| Compound | Symmetry | Case | Method | V/N [Å^3/atom] | measured |
|---|---|---|---|---|---|
| Pb3SeTe2 | Immm | - | PET-OMat-S (machine-learned potential) | 33.6 | - |
| Si2CGe | Pmn21 | -1.2% uniaxial strain along [010] | PBEsol | 14.6 | - |
| BaNiRhP₂ | I4̄m2 | - | HSE06 | 19.1 | - |
| rubidium germyl | R3m | - | PBEsol | 16.9 | - |
| Y₂AuIn | P4/mmm | - | PET-OMAD-S (machine-learned potential) | 24.0 | - |
| NiSi2 | Fm-3m | - | PBEsol | 13.0 | volume = 13.17 Å³/atom (diffraction) |
| ScAlF6 | Fm-3m | - | PBEsol | 13.9 | - |
| Cs₂PbF₆ | P3̄m1 | under 3 GPa | HSE06 | 18.6 | - |
| RuBr3 | C2/m | - | r2SCAN+rVV10 | 25.8 | RuBr3 (P63/mcm): volume = 26.69 Å³/atom (293 K, diffraction) |
| ZnAl2SeTe3 | P1 | -2.25% uniaxial strain along [001] | vdW-DF-C09 | 28.5 | - |
| ordered AlP₀.₄As₀.₂Sb₀.₄ | R3m | - | PBEsol | 24.2 | - |
| elemental fluorine | P6₃/m | under 1 GPa | LDA | 10.9 | - |
| ordered Al₀.₅Ga₀.₅Te | P4/mmm | - | PET-MAD-S 1.6 (machine-learned potential) | 24.8 | - |
| Y₄Au₃Li | P4/mmm | (001) in-plane biaxial strain of +1.2% | HSE06 | 24.2 | - |
| Ta2V3N5 | P-6m2 | - | PBEsol | 9.3 | - |
| AgTlInAlF6 | F-43m | - | HSE06 | 15.9 | - |
| In₄NPAs₂ | R3m | under uniaxial strain of -1% in the [11̄00] direction | r²SCAN | 24.3 | - |
| BaAgSeF | P4/nmm | - | HSE06 | 22.6 | - |
| Hf₂PdNi₃Al₂ | P4̄m2 | - | PBEsol | 14.3 | - |
| rock-salt strontia | Fm3̄m | - | vdW-DF-cx | 16.9 | volume = 17.01 Å³/atom (diffraction) |
| RhIr₂ | I4/mmm | - | PET-OMat-S (machine-learned potential) | 14.4 | - |
| ScRhAu₂ | P4/mmm | under uniaxial strain of -1.5% in the [110] direction | PBEsol | 16.1 | - |
| ordered Cd₀.₂₅Zn₀.₇₅S₀.₇₅Te₀.₂₅ | P3m1 | - | PET-MAD-S 1.6 (machine-learned potential) | 23.2 | - |
| CuBi₂F₈ | C2/m | - | PBEsol | 14.1 | - |
| K4STe | R-3m | - | PBEsol0 | 38.3 | - |
| Mo3Cu | P2/m | - | r²SCAN | 14.8 | - |
| BaCu₄As₂ | Cmmm | under 10 GPa | PBEsol | 15.9 | BaCu4As2 (R-3m) at ambient pressure: volume = 18.09 Å³/atom (diffraction) |
| In₃NbS₄ | I4̄3m | - | r2SCAN+rVV10 | 26.7 | - |
| Ta₃P₅ | Cmcm | (010) in-plane biaxial strain of +3% | r²SCAN | 19.7 | - |
| 2H-ScCuO₂ | - | under 5 GPa | rigid-ion Morse (force field) | 12.3 | ScCuO2 (P63/mmc) at ambient pressure: volume = 12.79 Å³/atom (250 K, diffraction) |
| BaSrMgMoO₆ | F4̄3m | under 15 GPa | CHGNet 0.3.0 (machine-learned potential) | 12.1 | - |
| MoMnFeAl | P4mm | - | PBEsol | 12.3 | - |